Calculated properties

- Mo<sub>7</sub>Se<sub>8</sub> in #2: r2SCAN energy of formation -0.55 eV/atom
- NaTi<sub>4</sub>W<sub>18</sub>Bi<sub>4</sub> in #123: r2SCAN energy of formation -0.05 eV/atom
- CaO: HSE06 energy of formation -3.00 eV/atom; vs measured: formation enthalpy -3.29 eV/atom (298 K, Kubaschewski thermochemical tables)
- RbAlSi in Pnma, no spin: r2SCAN+rVV10 energy of formation 0.01 eV/atom